First-principles data

cesium thallium indium chloride (Cs₂TlInCl₄) (space group P2/m) by mTASK (remark: doubtful) → directionally averaged hole effective mass (harmonic mean) 2.157 m₀
2H-WSe₂, applied [112̄0]–[0001] shear of +1.8% by LDA → ΔE vs. the undeformed cell 0.418 meV per atom, σ_shear 0.378 GPa
Bi₄Se₃STe₂ (space group Pm) by rVV10 → cell volume per atom 31 Å³ per atom
niobium sulfide (Nb₂S) (space group P4/nmm), uniaxial strain ∥ [110]: +3% by rev-vdW-DF2 → density of states N(E) averaged over approximately E_F ± 0.2 eV 0.640 states/eV per atom, ΔE vs. the undeformed cell 10.49 meV per atom, axial stress under uniaxial loading (tensile positive) 6.895 GPa
In₄Ga₂As₃PSb₂ (space group P1) by r²SCAN → mean bond length at the P site for 4-fold coordination 2.528 Å
Ba₂ZnIn₃ intermetallic (space group Cm), lattice parameters set to Ba₂MgIn₃ values by GGA-PBEsol → dimensionless electron–phonon coupling λ_el-ph 0.495, mean free path l_e of conduction electrons at 300 K 4.105 nm
TaMo₈ intermetallic (space group I4/mmm), applied [001]–[100] shear of +0.75% by GGA-PBEsol (remark: without LO-TO splitting) → maximum zone-center phonon frequency (no LO-TO splitting) 275 cm⁻¹
CaSnN₂O₈ (space group C2/m) by r²SCAN (remark: doubtful) → directionally averaged hole effective mass (harmonic mean) 2.302 m₀
La₄SeS₃Po₂ (space group Cm) by GGA-PBEsol → formation energy per atom -1.9 eV atom⁻¹
zinc palladium platinum silicide (Zn₂Pd₃PtSi₄) (space group C2) by r2SCAN+SOC → formation energy per atom -0.4 eV atom⁻¹
MgCd5Se6 (space group C222) by r²SCAN → frequency of the lowest Γ-point optical mode (negative values denote imaginary frequencies) 41.98 cm⁻¹, ⟨ε_∞⟩ 6.004, n_∞ (orientational average) 2.450
CuNO3 (space group R-3c) by HSE → a-axis length 4.816 Å, lattice parameter c 16.13 Å, density 3.861 g cm⁻³, ⟨d_NN⟩ 1.449 Å
YHBrI (space group P63mc), +2% uniaxial strain along [0001] by PET-OMAD-S+D3(BJ) (machine-learned potential) → frequency of the lowest Γ-point optical mode (negative values denote imaginary frequencies) 20.54 cm⁻¹
Ag₂Al₂S₃O (space group Pc) by HSE → mean bond length at the O site for 2-fold coordination 1.730 Å, mean bond length at the S site for 2-fold coordination 2.271 Å
Ba₄PoTe₃ (space group Pm3̄m) by GGA-PBEsol → static ε_r 13
CdZn₂STe₂ (space group I4̄m2) by HSE → calculated E_g^dir 1.698 eV
Ta₃Rh intermetallic (space group Fm3̄m) by vdW-DF-cx → calculated energy band gap 0.0 eV [experimental value: Ta3Rh (A15, Pm-3n): band gap = 0 eV (a metal, no gap)]
Ba2SrW2O9 (space group R-3m), +1.12% shear strain between [1-100] and [0001] by GGA-PBEsol (remark: without LO-TO splitting) → maximum zone-center phonon frequency (no LO-TO splitting) 872 cm⁻¹
Cs2OsO2F4 (space group C2/m), -2.4% uniaxial strain along [001] by r²SCAN → a-axis length 10.74 Å, b 6.403 Å, lattice parameter c 4.867 Å, density 5.597 g cm⁻³, ⟨d_NN⟩ 2.149 Å, distance from oxygen to the closest atom in its first coordination shell 1.737 Å
CsAuTe2Se (space group C2/c) by EV93 → CBM effective mass 0.93 m₀
Cd₄Cu₄As₃P (space group I4mm) by PET-OMAD-S (machine-learned potential) → formation energy per atom 0.0 eV atom⁻¹
NbAsP (space group P1̄) by PET-MAD-S 1.6 (machine-learned potential) → cell volume per atom 17 Å³ per atom
iron aluminum gallium germanide (Fe₂AlGaGe₂) (space group P4mm) by LDA (remark: doubtful: it includes the strain energy of another functional's geometry) → excess enthalpy over a mechanical mixture of P4/nmm FeAlGe and P4/nmm FeGaGe -0.150 meV per atom
orthorhombic YInO₃ by r2SCAN+D3(BJ) (remark: without LO-TO splitting) → maximum zone-center phonon frequency (no LO-TO splitting) 636 cm⁻¹ [experimental value: YInO3 (P63cm): highest zone-centre phonon = 611 cm⁻¹ (powder, 295 K, Raman)]